PET-MAD-S 1.6 (machine-learned potential) predicts that Sn substituting for Al in LaNi4Al (P-6m2) (1 in 6) has a substitution energy of 0.76 eV. DFT (r2SCAN) gives a neutral Sn antisite on the Pt site in SnPt$_2$Se$_6$ (No. 164) (calculated in a cell of 36 atoms) (remark: doubtful: the average over energy may be far from the value at the Fermi level itself, and can even change the other way) a density of states within about 0.4 eV of the Fermi level of 0.109 states/eV per atom. r2SCAN+D3(BJ) predicts that P substituting for Se (next to 3 Ti) in TiMoS2Se2 (P3m1) (1 in 8) has a lattice constant a of 3.319 Å, a lattice constant c of 12.27 Å, a mean distance from the doped site to its 3 nearest neighbours of 2.416 Å and a change in volume per atom of -1.362 %. DFT (r2SCAN) predicts that Nb3BC (Pmc21) has a density of 8.181 g/cm³, a mean distance to the nearest neighbour of 2.177 Å, a lattice constant a of 3.282 Å, a lattice constant b of 6.104 Å, a lattice constant c of 6.109 Å and a mean distance from B to its nearest neighbour of 1.787 Å. DFT (PBE) gives the (110) surface plane of MnCoPd$_2$ (No. 47) (6.7 Å slab) a work function of 4.65 eV. r2SCAN+D4 predicts that an isolated sheet of Bi$_2$Te$_3$ (No. 166) (3 ML) has a theoretical smallest direct gap of 0.656 eV. In the lab, bulk Bi2Te3 (R-3m) shows a smallest direct gap of 0.18 eV. DFT (PBE) predicts that Cl incorporated on the N sublattice in TiN (No. 194) (1/18 substitution) has a density of states within about 0.4 eV of the Fermi level of 0.413 states/eV per atom. DFT (PBEsol) predicts that C incorporated on the N sublattice in Cu$_2$NF (No. 115) (25% C doping) has a lattice constant a of 2.838 Å, a lattice constant c of 5.641 Å, a mean distance from the doped site to its 4 nearest neighbours of 1.868 Å and a change in volume per atom of -0.865 %. DFT (PBEsol) predicts that the (110) surface of Heusler MnRh2Sn (Fm-3m) (8.8 Å film) has a mean distance to the nearest neighbour of 2.624 Å, a distance between the film's outermost nuclei of 6.960 Å and a shortest distance between two atoms of 2.549 Å. DFT (PBE) gives rock-salt HfN a volume of 11.7 Å³ per atom. As measured, HfN (Fm-3m) has a volume of 11.53 Å³/atom (diffraction). MACE-MPA-0 (machine-learned potential) gives the (10$\bar{1}$0) surface plane of CoCu (No. 164) (4.3 Å slab) a surface energy of 1.78 J/m². DFT (r2SCAN) predicts that the (110) surface of PtNiSi2 (P4mm) (9.2 Å film) has a mean distance to the nearest neighbour of 2.337 Å, a distance between the film's outermost nuclei of 7.176 Å and a shortest distance between two atoms of 2.271 Å. PBE+D3(BJ) predicts that ZrMoTeO$_8$ (No. 156) has a highest zone-centre vibration of the computed cell of 977.5 cm⁻¹. DFT (PBEsol) predicts that NbMo5 (Cmmm) has a volume of 15.6 Å³ per atom. GFN1-xTB (tight binding) gives Si$_2$CGe (No. 25) a density of states within about 0.4 eV of the Fermi level of 0.159 states/eV per atom. DFT (PBEsol) predicts that the (010) surface plane of ordered W$_{0.2}$Mo$_{0.8}$ (No. 69) (8.9 Å slab) has a mean distance to the nearest neighbour of 2.649 Å, a distance between the film's outermost nuclei of 6.529 Å and a shortest distance between two atoms of 2.640 Å. PET-MAD-S 1.6+D3(BJ) (machine-learned potential) predicts that Al$_2$B$_3$As$_2$P$_3$ (No. 8) has an energy of formation of -0.25 eV per atom. HSE06@PBE gives an isolated sheet of WO$_2$ (No. 160) (4 ML) a theoretical smallest direct gap of 2.327 eV. DFT (PBE) predicts that a neutral Al vacancy in Ga2Al2P3As (Pmm2) (32-atom cell) (remark: doubtful: the moment doesn't fit the electron count, so bands are partly filled on this k-mesh) has a theoretical widest gap near the Fermi level of 1.030 eV and a theoretical gap between filled and empty levels of 0.000 eV. DFT (r2SCAN) gives MgZrNi$_2$In (No. 65) a density of states within about 0.4 eV of the Fermi level of 0.566 states/eV per atom. DFT (PBEsol) predicts that the (100) surface of SnSiO4 (Pmn21) (5.9 Å film) has an ionization potential of 7.54 eV. r2SCAN+D3(BJ) gives an isolated sheet of SnSSe (No. 11) (1L nanosheet) a mean distance to the nearest neighbour of 2.614 Å, a height between the outermost atoms of 3.202 Å, a lattice constant a of 3.742 Å and a lattice constant b of 6.466 Å. DFT (r2SCAN) gives ordered Mg$_{0.5}$Zn$_{0.5}$O (No. 156) a theoretical widest gap near the Fermi level of 2.313 eV and a theoretical gap between filled and empty levels of 2.313 eV. Experiment gives Mg0.5Zn0.5O (alloy, P63mc) a band gap of 4.5 eV (film). DFT (PBEsol) predicts that a neutral Zn vacancy (site 1 of 4) in Cd$_2$Zn$_4$Se$_3$Te$_3$ (No. 156) (calculated in a cell of 36 atoms) has a mean outward shift of the defect site's first shell of neighbours of -0.209 Å and a largest shift of a host atom of 0.261 Å.